Calculated properties

cubic GeTe, pressure: 2 GPa; HSE06 hybrid DFT; calculated direct gap E_g,dir 0.358 eV
triclinic C5H4N2O3S2 (space group P-1), pressure: 0.5 GPa; HSE12s; calculated direct gap E_g,dir 3.247 eV
monoclinic PtHfS4 (space group P2/m); HSEsol; calculated direct gap E_g,dir 1.806 eV
rhombohedral Al3Tl2In2P7 (space group R3m); r2SCAN meta-GGA; calculated direct gap E_g,dir 0.552 eV
monoclinic SnIrTe (space group P2_1/c); r2SCAN meta-GGA; calculated direct gap E_g,dir 0.912 eV
rhombohedral SnBiPS6 (space group R3), under biaxial strain of -1.5% in the (0001) plane; DFT-LDA; calculated direct gap E_g,dir 0.805 eV
SnGeSi3 (space group Imm2); DFT (PBEsol); calculated direct gap E_g,dir 0.516 eV
rhombohedral ordered Mg0.25Hg0.75S0.5Se0.5 (space group R3m), under biaxial strain of +2% in the (0001) plane; mBJ; calculated direct gap E_g,dir 0.615 eV
LiNCO (space group R3m); HSE06 hybrid DFT; calculated direct gap E_g,dir 6.371 eV
demicheleite-(Br) (BiSBr) (space group Pnma); GW (G0W0@PBEsol); calculated direct gap E_g,dir 2.754 eV; vs measured: BiSBr (Pnma): smallest direct gap 2.03 eV (film, photothermal deflection spectroscopy)
tetragonal Cd2GeS4 (space group I-42m); HSE06 hybrid DFT; calculated direct gap E_g,dir 3.172 eV; direction-averaged hole mass m_h (harmonic mean) 0.856 m_0
tetragonal CaCu2GeTe4 (space group I-4); HSE06 hybrid DFT; calculated direct gap E_g,dir 0.739 eV; direction-averaged hole mass m_h (harmonic mean) 0.308 m_0
monoclinic C6H20Cl2N2O10 (space group C2/c), pressure: 3 GPa; rVV10; calculated direct gap E_g,dir 5.822 eV
hexagonal GaInO3; HSE06 hybrid DFT; calculated direct gap E_g,dir 3.525 eV; vs measured: GaInO3 (β-Ga2O3 type, C2/m): band gap 3.3 eV (approximate)
hexagonal TiO2 (space group P6_3/mmc); HSE06 hybrid DFT; calculated direct gap E_g,dir 4.998 eV; vs measured: TiO2 (anatase, I41/amd): smallest direct gap 3.5 eV
tetragonal ordered In0.4Ga0.2Al0.4Sb (space group I-4m2); DFT-LDA (remark: doubtful: the gap is so narrow that the bands may be crossed or inverted); calculated direct gap E_g,dir 0.057 eV